DFT results

Q: What does DFT (PBEsol) give for Al5P3Sb2 in Imm2?
A: The calculated band gap is 0.22 eV.

Task: estimate the HSE06 hybrid DFT result for GaAl3N2P2 in Pm.
Answer: calculated band gap 1.51 eV

Experimentally, unstrained WSe2 (P63/mmc) has a band gap of 1.22 eV (indirect).
Q: What does HSE06+D3(BJ) give for 3R-WSe2 in R3m (ε_biax = +0.5% in the (0001) plane)?
A: The calculated band gap is 1.27 eV.

As measured, ZnO2 (Pa-3) has a band gap of 4.6 eV (nanostructure, optical absorption).
Q: What does HSE06 hybrid DFT give for pyrite-type ZnO2 (ε_biax = -0.5% in the (110) plane)?
A: The calculated band gap is 4.46 eV.

Task: estimate the HSE06 hybrid DFT result for LaAuCdSb2 in P3m1 (cell parameters taken from LaAuZnSb2).
Answer: calculated band gap 0.48 eV

Task: estimate the HSE06 hybrid DFT result for VNi in P2_1/m.
Answer: calculated band gap 0.00 eV

Q: What does DFT-LDA give for BaAl4 in I4/mmm?
A: The calculated band gap is 0.00 eV.

Q: What does HISS give for TiMoReS6 in Cm (at 4.5 GPa)?
A: The calculated band gap is 0.00 eV.

Task: estimate the HSE06 hybrid DFT result for Ga4B3As7 in R3m.
Answer: calculated band gap 0.91 eV

Task: estimate the HSE06 hybrid DFT result for CaZrIr2 in P4/mmm (-4.5% equibiaxial strain in (001), other strain components zero).
Answer: calculated band gap 0.00 eV

Task: estimate the HSE06 hybrid DFT result for LaCu3Si in P4mm.
Answer: calculated band gap 0.00 eV

Q: What does r2SCAN0 give for Ag2HgSnS3Se in Cm?
A: The calculated band gap is 1.74 eV.

Task: estimate the HSE06 hybrid DFT result for Ba3SrN4Cl2 in P1 (remark: doubtful: a missing or small moment may come from starting with too little spin, or none).
Answer: calculated band gap 0.00 eV

Q: What does r2SCAN meta-GGA give for AgSc2In in Pmmm?
A: The calculated band gap is 0.00 eV.

Q: What does M06-2X give for KAlSbH in R3m (+2% biaxial strain in the (0001) plane, other dimensions held)?
A: The calculated band gap is 4.08 eV.

Q: What does DFT (PBEsol) give for Ca2NiPtGa in Imm2 (at 3 GPa)?
A: The calculated band gap is 0.00 eV.

Q: What does r2SCAN+rVV10 give for Zr3Pt3Ge2C in I-4m2?
A: The calculated band gap is 0.54 eV.

Q: What does r2SCAN meta-GGA give for Rh2NiSb in I4/mmm?
A: The calculated band gap is 0.00 eV.

Task: estimate the rVV10 result for LiGeAs in R-3m.
Answer: calculated band gap 0.00 eV

Q: What does HSE06 hybrid DFT give for MgLa2YN in P4/mmm (cell parameters taken from MgLa2InN)?
A: The calculated band gap is 0.00 eV.

Q: What does r2SCAN meta-GGA give for SrSc2Se4 in Fd-3m (on the lattice of SrLu2Se4)?
A: The calculated band gap is 2.01 eV.

Task: estimate the WC result for Ba2MoO4 in I4/mmm.
Answer: calculated band gap 0.00 eV

When unstrained YCuO2 (phase not stated) is measured, the optical gap is 3.5 eV.
Q: What does HSE06 hybrid DFT give for delafossite YCuO2 in R-3m (ε_biax = +2% in the (11-20) plane)?
A: The calculated band gap is 3.90 eV.

Task: estimate the r2SCAN meta-GGA result for LiNCO in Cmcm.
Answer: calculated band gap 4.81 eV

Task: estimate the DD-RSH-CAM result for Rb2PdAsP in P2_1/m (ε_biax = +2.4% in the (001) plane).
Answer: calculated band gap 1.94 eV

Q: What does HSE06 hybrid DFT give for Sn2GePb5 in Pm (ε_biax = +4.5% in the (001) plane)?
A: The calculated band gap is 0.00 eV.

Task: estimate the HSE06+D3(BJ) result for YFAt2 in Cm.
Answer: calculated band gap 2.80 eV

Measurements on CdGeAs2 (I-42d) find a band gap of 0.57 eV.
Q: What does HSE06 hybrid DFT give for chalcopyrite CdGeAs2 in I-42d?
A: The calculated band gap is 0.45 eV.

Task: estimate the HSE06 hybrid DFT result for SrYAuS3 in Cmcm.
Answer: calculated band gap 2.56 eV

Q: What does HSE06 hybrid DFT give for BaHgIn3 in I-4m2?
A: The calculated band gap is 0.00 eV.

Task: estimate the PBE0 result for HgGeO3 in R-3c.
Answer: calculated band gap 2.41 eV

Measurements on unstrained WO3 (P21/c) find a band gap of 2.7 eV (indirect).
Q: What does HSE06 hybrid DFT give for monoclinic WO3 in P2_1/c (uniaxially strained by +3% along [010]) (remark: doubtful: the cells may differ in a second way, such as a distortion that only some of them made, so their differences needn't come from the stated change)?
A: The calculated band gap is 2.81 eV.